Within r2SCAN, FeThN<sub>2</sub> (P4/mmm) (no spin) is found to have a formation energy per atom of -0.97 eV per atom. As measured, FeO (wüstite, Fm-3m) has a formation enthalpy of -272 kJ/mol (298.15 K, actual composition about Fe0.95O). FeO (P4/nmm) was studied in PBE, where its formation energy per atom equals -0.86 eV per atom. Ba<sub>2</sub>PtTe<sub>2</sub> (Ibam) was studied in PBE, where its formation energy per atom equals -1.22 eV per atom. As measured, NiO (rocksalt, Fm-3m) has a formation enthalpy of -239.7 kJ/mol (298 K). NiO (P6<sub>3</sub>/mmc) was studied in r²SCAN+U, where its formation energy per atom equals -1.21 eV per atom. Within PBE, AlB<sub>3</sub>O<sub>6</sub> (C222<sub>1</sub>) is found to have a formation energy per atom of -2.51 eV per atom. Within r²SCAN+rVV10, RbAuCl<sub>3</sub> (C2/m) (no spin) is found to have a formation energy per atom of -1.26 eV per atom. Within r2SCAN, NiH<sub>2</sub> (I4<sub>1</sub>/amd) is found to have a formation energy per atom of 0.07 eV per atom. Within PBE, CuBS2 (P21/c) is found to have a formation energy per atom of -0.22 eV per atom. Within r2SCAN, LiAuF<sub>4</sub> (P2<sub>1</sub>/c) is found to have a formation energy per atom of -1.91 eV per atom. LiCr<sub>2</sub>RuO<sub>6</sub> (R3) was studied in r2SCAN, where its formation energy per atom equals -1.94 eV per atom. W<sub>2</sub>Be<sub>10</sub>C<sub>7</sub> (P-3m1) was studied in r²SCAN+rVV10, where its formation energy per atom equals -0.16 eV per atom. Within r2SCAN, Au<sub>4</sub>Zn (Imma) is found to have a formation energy per atom of 0.13 eV per atom. LaZnSn (P6<sub>3</sub>mc) was studied in r2SCAN, where its formation energy per atom equals -0.72 eV per atom. Within HSE06, D-type Er<sub>2</sub>Si<sub>2</sub>O<sub>7</sub> is found to have a formation energy per atom of -3.40 eV per atom. La<sub>3</sub>Al (P4/mmm) was studied in PBE, where its formation energy per atom equals -0.16 eV per atom. Within r2SCAN, Lu13Ni2Ga3 (Immm) (no spin) is found to have a formation energy per atom of -0.29 eV per atom. Experiment gives BiOCl (P4/nmm) a formation enthalpy of -366.9 kJ/mol (tetragonal, 298 K). Within r²SCAN+D4, tetragonal BiOCl (P4/nmm) is found to have a formation energy per atom of -1.48 eV per atom. V<sub>6</sub>GaSb (Pm-3) was studied in r2SCAN, where its formation energy per atom equals -0.23 eV per atom. Within r2SCAN, Ti2Tc (P4/mmm) is found to have a formation energy per atom of -0.36 eV per atom. MnP<sub>2</sub>O<sub>7</sub> (P6<sub>3</sub>/m) was studied in r²SCAN+U, where its formation energy per atom equals -2.24 eV per atom. SeS<sub>2</sub> (C2) (no spin) was studied in PBE, where its formation energy per atom equals 0.05 eV per atom. Within r²SCAN+rVV10, MnIBr (P3m1) is found to have a formation energy per atom of -1.00 eV per atom. Within r2SCAN, Ti<sub>2</sub>RhSi<sub>2</sub> (P4/mbm) is found to have a formation energy per atom of -0.93 eV per atom. Within r2SCAN, A-site ordered spinel LiInCr<sub>4</sub>O<sub>8</sub> is found to have a formation energy per atom of -2.33 eV per atom. Measurements on Cs2O (R-3m) find a formation enthalpy of -82.1 kcal/mol (298 K). Within r²SCAN+rVV10, Cs<sub>2</sub>O (Pnma) is found to have a formation energy per atom of -1.16 eV per atom. When LiHS (phase not stated) is measured, the formation enthalpy is -254.4 kJ/mol. LiHS (Pmc2<sub>1</sub>) was studied in r²SCAN+rVV10, where its formation energy per atom equals -0.87 eV per atom. Within r2SCAN, half-Heusler TiRhSb (F-43m) is found to have a formation energy per atom of -0.94 eV per atom. GdRhSb (Pnma) was studied in r2SCAN, where its formation energy per atom equals -1.07 eV per atom. Within r2SCAN, CsAuBrCl<sub>2</sub> (P4/mmm) is found to have a formation energy per atom of -1.20 eV per atom. Measurements on LaOF (R-3m) find a formation enthalpy of -1211 kJ/mol (powder, 298 K, oxide melt drop solution calorimetry). tetragonal LaOF (P4/nmm) was studied in r2SCAN, where its formation energy per atom equals -4.08 eV per atom. Sc7Tl3 (Immm) was studied in r2SCAN, where its formation energy per atom equals -0.33 eV per atom. Within r2SCAN, AgCr2Se3Cl (Ima2) is found to have a formation energy per atom of -0.81 eV per atom.